Simulation summary

crystal	symmetry	case	theory	remark	result	experimental value
ScHf2Fe9	R-3m	-4.5% axial strain in the [0001] direction	PET-OMat-S (machine-learned potential)	-	E_strain 18.52 meV per atom; uniaxial stress σ (positive in tension) -9.820 GPa	-
Cu4P6N12O	I-43m	-	DFT-LDA	-	density of electronic states g(E) within roughly 0.4 eV on either side of the Fermi level 0.553 states/eV per atom; spin polarization near the Fermi level -25.20 %; highest spin moment of any atom 0.465 Bohr magnetons	-
ordered Mg0.25Cd0.75S0.25Se0.75	P3m1	-4.5% (0001) biaxial strain, out-of-plane dimension fixed	vdW-DF3-opt1	-	calculated E_g 0.91 eV	-
alpha-Zn3P2	-	-	HSE06 hybrid DFT	-	calculated lowest direct band-gap energy E_dir 1.156 eV	band gap = 1.5 eV (300 K, direct)
NaLa2TlSe3S	C2/m	C2/m-type order, 50% pairs of dissimilar atoms	GGA-PBEsol	-	energy difference ΔE with respect to the Pm ordered configuration 7.121 meV per atom	-
ZrGe2O6	P-31m	-	r2SCAN meta-GGA	-	Debye characteristic temperature from elastic data 702.7 K	-
Be2NiPdO6	R3	-	GGA-PBEsol	-	effective mass of electrons 1.55 m_0	-
WNi7	P-6m2	-	SCAN	-	density of electronic states g(E) within roughly 0.2 eV on either side of the Fermi level 0.939 states/eV per atom	-
NpAsS	P4/nmm	ε_biax = +1.5% in the (001) plane	HISS	-	highest spin moment of any atom 3.560 Bohr magnetons	-
cubic SrFeO3	-	uud state	HSE06 hybrid DFT	-	highest spin moment of any atom 3.513 Bohr magnetons	SrFeO3 (perovskite, Pm-3m): ordered moment = 2.7 μB (for Fe, 77 K, helical spin structure)
Co10NiPtAl4	Imm2	-4.5% uniaxial strain along [100]	GGA-PBEsol	doubtful	E_strain 18.09 meV per atom	-
VWB4	Pmmm	+2% uniaxial deformation along [100], cell otherwise fixed	HSE06 hybrid DFT	-	calculated E_g 0.00 eV	-
RhGa	P213	-	DFT-LDA	doubtful: it includes the strain energy of another functional's geometry	heat of formation -0.65 eV per atom	RhGa (Pm-3m): formation enthalpy = -146.4 kJ/mol (powder, high-temperature direct synthesis calorimetry)
MgAg2ZrSe4	I-4	lattice parameters set to MgAg2TiSe4 values	PET-OMat-S (machine-learned potential)	-	elastic constant C44 8.55 GPa; VRH Poisson's ratio 0.437; longitudinal sound velocity v_l (polycrystalline) 3.646 km/s; transverse acoustic velocity v_T in polycrystalline form 1.219 km/s; Debye characteristic temperature from elastic data 138.2 K	-
GeSi5	P2/c	-	BEEF-vdW	-	V/N 20.9 Å³/atom	-
Y2PdMn3Al4	P-4m2	-	AM05	-	density of electronic states g(E) within roughly 0.2 eV on either side of the Fermi level 0.872 states/eV per atom; spin polarization near the Fermi level -20.94 %; highest spin moment of any atom 3.253 Bohr magnetons	-
CoAu3Cu	C2/c	-	HSE06 hybrid DFT	not the ground state	calculated E_g 0.00 eV	-
NbRuCoGa	F-43m	-	GGA-PBEsol	-	heat of formation -0.35 eV per atom	-
VNO2F6	Cmmm	at 2 GPa	r²SCAN+D3(BJ)	-	calculated E_g 3.49 eV	-
InBiSb2S3Te3	Cm	Cm-type order, 67% pairs of dissimilar atoms	r²SCAN+D3(BJ)	-	V/N 28.9 Å³/atom	-
Al5C3N	P63mc	-	GGA-PBEsol	-	heat of formation -0.38 eV per atom	-
PtTi	C2/m	-	r2SCAN meta-GGA	-	V/N 15.6 Å³/atom	PtTi (Pm-3m): volume = 16.26 Å³/atom (diffraction)
La4TaAs2Te	P2/m	-	HSE12	doubtful: the run may have ended in a false, metastable or unconverged electronic or spin state	lowest ω_opt(Γ) (< 0 if imaginary) -144.1 cm^-1	-
ordered Cd0.75Hg0.25S	Amm2	ε_biax = +0.75% in the (010) plane	r2SCAN meta-GGA	-	hole effective mass m_h* harmonically averaged over directions 0.436 m_0; median optical transition energy E_med 5.523 eV; E_strain 0.643 meV per atom; avg. in-plane stress (+ = tension) 0.582 GPa	-